Calculated properties

| formula | symmetry | theory | remark | calculated bandgap [eV] | experiment |
|---|---|---|---|---|---|
| O3 W1 | P6$_{3}$cm, No. 185 | HSE06 hybrid DFT | - | 3.23 | O3 W1 (P21/c): band gap = 2.72 eV |
| Bi3 Br2 Na1 O4 | Amm2, No. 38 | r2SCAN meta-GGA | - | 2.71 | - |
| pyrite-type CoPS | - | r2SCAN meta-GGA | - | 1.41 | CoPS (pyrite-type derivative, tetragonal): band gap = 0.4 eV (298 K) |
| Cu1 Pb1 S4 Ta1 | I$\bar{4}$, No. 82 | HSE06 hybrid DFT | - | 1.46 | - |
| Ga1 S3 Sc1 | R$\bar{3}$m, No. 166 | HSE06+D3 | - | 1.95 | - |
| F1 O5 Ta1 U1 | P2$_{1}$/m, No. 11 | HSE06 hybrid DFT | - | 3.57 | - |
| WSe2 | P-62c | optB86b-vdW | - | 1.28 | WSe2 (2H, P63/mmc): band gap = 1.2 eV (bulk, indirect) |
| As1 Pd1 Sr2 | Pmmn, No. 59 | r2SCAN meta-GGA | - | 0.00 | - |
| Ga1 Nd1 O3 | Pnma, No. 62 | GW (G0W0@r2SCAN) | 4f levels left out | 6.10 | band gap = 3.8 eV (single crystal) |
| Li2 Pt1 Si3 | P6$_{3}$/mmc, No. 194 | BEEF-vdW | - | 0.00 | - |
| Ba2 O6 Te1 Zn1 | Fm$\bar{3}$m, No. 225 | r2SCAN meta-GGA | - | 1.56 | Ba2 O6 Te1 Zn1 (12-layer polytype, R-3m): band gap = 3.52 eV (powder, UV-visible absorption) |
| tetragonal scheelite BiVO$_{4}$ | - | r2SCAN meta-GGA | - | 2.42 | - |
| ordered Mg$_{0.8}$Zn$_{0.2}$O | I4/m, No. 87 | DD-RSH-CAM with spin-orbit coupling | - | 7.16 | - |
| chalcopyrite NaPN2 | I-42d | HSE06 hybrid DFT | - | 6.16 | - |
| Cd1 Hf1 O3 | R3c, No. 161 | r2SCAN meta-GGA | - | 3.06 | - |
| Cl6 Pb2 Pd1 | C2/m, No. 12 | r2SCAN meta-GGA | - | 1.57 | - |
| Ba1 Ni1 O5 Y2 | Immm, No. 71 | r2SCAN+U | - | 2.72 | band gap = 2.3 eV (photoemission and inverse photoemission) |
| Cl3 Li1 Mg1 | P2$_{1}$/m, No. 11 | HSE06 hybrid DFT | - | 6.93 | - |
| ordered Ga$_{0.75}$Al$_{0.25}$Sb | P$\bar{4}$3m, No. 215 | HSE06 hybrid DFT | - | 1.06 | - |
| Ga2 S3 | Cmc2$_{1}$, No. 36 | HSE06 hybrid DFT | - | 2.66 | Ga2 S3 (Cc): band gap = 3.2 eV |
| ordered Cs$_{0.5}$Rb$_{0.5}$H | P4/mmm, No. 123 | HSE06 hybrid DFT | - | 3.49 | - |
| Cd1 Cl4 O2 Tl2 | C2/m, No. 12 | HSE06 hybrid DFT | - | 2.57 | - |
| Ag1 F4 O2 Tl3 | P2$_{1}$/m, No. 11 | r2SCAN+rVV10 | - | 0.90 | - |
| ilmenite-type LiTaO3 | R-3 | r2SCAN meta-GGA | - | 4.98 | LiTaO3 (R3c): band gap = 4.71 eV (UV absorption edge) |
| calcite CaCO$_{3}$ | R$\bar{3}$c, No. 167 | HSE06 hybrid DFT | - | 7.13 | - |
| antiperovskite Na$_{3}$OI | - | HSE06 hybrid DFT | - | 3.56 | - |
| Mg2 O7 V2 | C2/m, No. 12 | HSE06 hybrid DFT | - | 4.00 | - |
| B6 La1 | Pm$\bar{3}$m, No. 221 | DFT (PBE) | - | 0.00 | - |
| Hf1 P1 Se1 | P4/nmm, No. 129 | r2SCAN meta-GGA | - | 0.00 | - |
| Cu1 Li3 Te2 | Ibam, No. 72 | r2SCAN meta-GGA | - | 2.10 | - |
| MgHgO2 | R-3m | HSE06 hybrid DFT | - | 3.21 | - |
| Al1 F4 Tl1 | P4/mmm, No. 123 | HSE06 hybrid DFT | - | 5.48 | - |